Q: What does hybrid DFT (HSE06) give for beta-NH4LiSO4 (#33)?
A: The computed Eg (direct) is 7.17 eV and the computed band gap including spin-orbit coupling is 7.17 eV.

Task: estimate the hybrid DFT (HSE06) result for Ca2Ir3O8 (#12).
Answer: computed Eg (direct) 1.50 eV

When TeO2 (alpha-TeO2 (paratellurite), P41212) is measured, the smallest direct gap is 3.79 eV (powder, diffuse reflectance spectroscopy). When TeO2 (α, P41212) is measured, the optical gap is 3.75 eV.
Task: estimate the GW (G0W0@r2SCAN) result for γ-TeO2.
Answer: computed Eg (direct) 5.00 eV, VBM quasiparticle weight Z 0.77, quasi-particle pole strength at the conduction band bottom 0.81, computed band gap including spin-orbit coupling 4.68 eV and computed smallest direct gap including spin–orbit coupling (SOC) 4.87 eV

Task: estimate the hybrid DFT (HSE06) result for Ba2SrHf2O7 (#139).
Answer: computed Eg (direct) 5.32 eV, computed band gap including spin-orbit coupling 5.17 eV and computed smallest direct gap including spin–orbit coupling (SOC) 5.27 eV

Q: What does hybrid DFT (HSE06) give for K2TeSe2 (Cmc21)?
A: The computed Eg (direct) is 1.47 eV, the computed band gap including spin-orbit coupling is 1.24 eV and the computed smallest direct gap including spin–orbit coupling (SOC) is 1.39 eV.

Q: What does DFT (r2SCAN) give for KBa2PuO6 (P21/c)?
A: The computed Eg (direct) is 2.40 eV and the computed band gap including spin-orbit coupling is 1.67 eV.

Q: What does hybrid DFT (HSE06) give for Fr2FeSe2 (Ibam)?
A: The computed Eg (direct) is 2.52 eV and the computed band gap including spin-orbit coupling is 2.33 eV.

Q: What does GW (G0W0@r2SCAN) give for Ca2BN2H (#62)?
A: The computed Eg (direct) is 5.49 eV, the VBM quasiparticle weight Z is 0.77 and the quasi-particle pole strength at the conduction band bottom is 0.82.

Q: What does hybrid DFT (HSE06) give for C12H8Ca2O6 (P21/c)?
A: The computed Eg (direct) is 3.48 eV and the computed band gap including spin-orbit coupling is 3.46 eV.

Q: What does hybrid DFT (HSE06) give for La2Pa2O7 (Fd-3m)?
A: The computed Eg (direct) is 1.04 eV, the computed band gap including spin-orbit coupling is 0.81 eV and the computed smallest direct gap including spin–orbit coupling (SOC) is 0.81 eV.

Task: estimate the GW (G0W0@r2SCAN) result for Bi2O2S (#139).
Answer: computed Eg (direct) 2.39 eV, VBM quasiparticle weight Z 0.75, quasi-particle pole strength at the conduction band bottom 0.81, computed band gap including spin-orbit coupling 1.33 eV and computed smallest direct gap including spin–orbit coupling (SOC) 2.03 eV

Q: What does hybrid DFT (HSE06) give for MnIn2Se3S (#1)?
A: The computed Eg (direct) is 2.11 eV.